GFN1-xTB (tight binding) gives GeSi9 in R3m a minimum optical phonon frequency ω_min at the Γ point (imaginary modes negative) of 60.79 cm⁻¹.
MACE-MPA-0 (machine-learned potential) predicts that C54 TiSi2 in Fddd has an atomic volume of 14.0 Å^3/atom. In experiments on it, the volume is 14.14 Å³/atom (diffraction).
HSE06 predicts that a sheet of WHfTe4 (on the lattice of WMoTe4) (remark: doubtful: this k-mesh is coarse for a metal) has a work function Φ of 4.97 eV.
optB88-vdW gives Ge1 Li2 S3 in Cc, No. 9 an atomic volume of 20.5 Å^3/atom.